Computed values

We ran PBEsol on bismuth oxytelluride (Bi2O2Te) (#12) and found that its average volume per atom is 19.9 Å^3/atom.
When an atomically thin sheet of monoclinic indium monoselenide (number of layers: 1) is calculated with LDA, the ionization potential (IP) is 5.55 eV.
We ran r²SCAN on In2CaSi2 (#99) and found that its cell length a is 4.387 Å and its unit cell dimension c is 7.240 Å.
When ordered Ga0.5Al0.5As (#8) is calculated with PBEsol, the average volume per atom is 22.8 Å^3/atom.
When rocksalt lithium chloride (#225) is calculated with PBEsol, the average volume per atom is 16.2 Å^3/atom. Measurements on LiCl (Fm-3m) find a volume of 17.00 Å³/atom (diffraction).
We ran PBE on Au_Ag in AgMg (#123) (+1.5% (001) epitaxial strain, dopant fraction 1/16) and found that its substitution energy E_sub is -0.77 eV.
We ran PBEsol on AuAg3Cs4O4 (#42) and found that its S-wave velocity of the polycrystalline material is 1.251 km s⁻¹ and its Debye temperature derived from elastic moduli is 140.7 K.
When a (1 0 0) slab of ZrBaGe2 (#31) (3.9 Å thick film) is calculated with LDA, the average nearest-neighbor distance is 2.711 Å, the height difference between the highest and lowest nuclei in the film is 2.706 Å and the minimum atomic pair distance r_min is 2.484 Å.
When ordered Mg0.5Cd0.5Cl2 (#13) is calculated with MACE-MPA-0+D3(BJ) (machine-learned potential), the bulk modulus B_0 is 27 GPa.
When Ge_i[0] in ordered Ge0.5Si2.5N4 (#6) (calculated in a cell of 28 atoms) is calculated with BLYP, the computed maximum gap around the Fermi energy is 2.988 eV and the computed energy of the lowest unoccupied state relative to the highest occupied state is 0.222 eV.
We ran PBEsol on a (0001) slab of Ni3Co (#194) (8.0 Å thick film) and found that its average nearest-neighbor distance is 2.410 Å, its height difference between the highest and lowest nuclei in the film is 5.937 Å and its minimum atomic pair distance r_min is 2.403 Å.
We ran PBEsol on N_O (3-fold site) in PbCs2O3 (#63) (8.33% N doping) and found that its cell length a is 11.26 Å, its b is 7.820 Å, its unit cell dimension c is 6.077 Å, its average nearest-neighbor distance at the doped site is 2.131 Å and its change in average atomic volume is 0.687 %.